Computed values

We ran DFT-LDA on Pb4SnS4Te (space group R3m) (+3% [010] uniaxial strain) and found that its computed band gap is 0.0 eV.
When AuCuHg2Si2 (space group F222) (at 10 GPa) is calculated with DFT (PBE), the computed band gap is 0.0 eV.
When MgGeO3 (space group R32) (at 8 GPa) is calculated with HSE06@PBE, the computed band gap is 4.9 eV. As measured, MgGeO3 (Pbca) at ambient pressure has an optical gap of 5.68 eV (polycrystal, 295 K, diffuse reflectance).
When ScGaN2 (space group P4/mmm) (+1.6% [110] uniaxial strain) is calculated with DFT (PBE), the computed band gap is 0.0 eV.
When spinel CoNi2S4 (space group Fd-3m) (at 4 GPa) is calculated with DFT-LDA, the computed band gap is 0.0 eV. As measured, CoNi2S4 (spinel, Fd-3m) at ambient pressure has a band gap of 0 eV (metallic, no gap).
When Cd2Sn2S3Te (space group Pmmm) is calculated with RPBE, the computed band gap is 0.0 eV.
We ran PBE+rVV10L on VNbO4 (space group I-4m2) (spins ferromagnetic) and found that its computed band gap is 0.0 eV.
When Sn4C3Ge (space group P3m1) (+1.5% uniaxial strain along [0001]) is calculated with DFT-LDA, the computed band gap is 0.0 eV.
We ran HSE06@PBE on KZnLuH6 (space group P3m1) and found that its computed band gap is 2.0 eV.
When GeSi2O6 (space group C2) is calculated with GW (G₀W₀@PBEsol), the computed band gap is 7.4 eV.
We ran SCAN on Fe3GaB (space group Pm-3m) (AFM, alternating (111) planes) and found that its computed band gap is 0.0 eV.
When MoSeTe (space group P-3m1) (-3.6% biaxial strain in the (0001) plane, other dimensions held) is calculated with DFT-LDA, the computed band gap is 0.3 eV.
When In2AlAs3 (space group P3m1) is calculated with PBE+D3(BJ), the computed band gap is 0.2 eV.
When Al2PAs (space group R3m) (at 1 GPa) is calculated with HSE06 hybrid DFT, the computed band gap is 2.1 eV.
We ran TASK on Ge3C5 (space group Cm) and found that its computed band gap is 0.3 eV.
When HfTiO4 (space group P21) (+2% [001] uniaxial strain) is calculated with DFT (PBE), the computed band gap is 2.6 eV. Experimentally, HfTiO4 (orthorhombic, Pbcn) has an optical gap of 3.42 eV (film, as deposited, indirect allowed transition, XPS Hf:Ti 0.48:0.52, optical absorption).
We ran rSCAN on smithsonite (ZnCO3) (space group R-3c) and found that its computed band gap is 4.4 eV.
When NiRu3Si8 (space group Pm-3m) is calculated with LAK, the computed band gap is 0.0 eV.
We ran PBE0 on Mg2GeSiN4 (space group Pc) and found that its computed band gap is 5.8 eV.
When Li3Mg5 (space group P3m1) (lattice fixed to that of Li3Ag5) is calculated with WC, the computed band gap is 0.0 eV.
We ran HSE06@PBE on SrGa2Se4 (space group Cccm) (+1.2% biaxial strain parallel to (010)) and found that its computed band gap is 2.7 eV.
When MnAu (space group Pm-3m) (lattice fixed to that of MnZn) is calculated with DFT-LDA, the computed band gap is 0.0 eV. In experiments on unstrained MnAu (phase not stated), the band gap is 0 eV (metallic, no gap).
We ran r2SCAN meta-GGA on KLaTi2O6 (space group Fm-3m) and found that its computed band gap is 2.2 eV.
When GeCSi2O8 (space group C2) is calculated with HSE06@PBE, the computed band gap is 6.5 eV.
When Ta4NbVC4 (space group C2/m) is calculated with MS2, the computed band gap is 0.0 eV.
When CdGaAlSe4 (space group I-4) (on the lattice of ZnGaAlSe4) is calculated with HSE06 hybrid DFT, the computed band gap is 2.9 eV.
When PbZn2PAs (space group P4mm) is calculated with HSE06 hybrid DFT, the computed band gap is 0.4 eV.
We ran HSE06 hybrid DFT on a sheet of SnGeBi4Se8 and found that its computed band gap is 0.9 eV.
When In4GaAlP6 (space group Cm) is calculated with PBE+D3(BJ), the computed band gap is 1.0 eV.
When SnSi3 (space group R3m) is calculated with DFT (PBEsol) (remark: doubtful: the gap is so narrow that the bands may be crossed or inverted), the computed band gap is 0.1 eV.
When BaPbTi2O6 (space group Amm2) is calculated with GLLB-SC, the computed band gap is 3.3 eV.
When a sheet of HfSnS4 is calculated with HSE06 hybrid DFT, the computed band gap is 1.2 eV.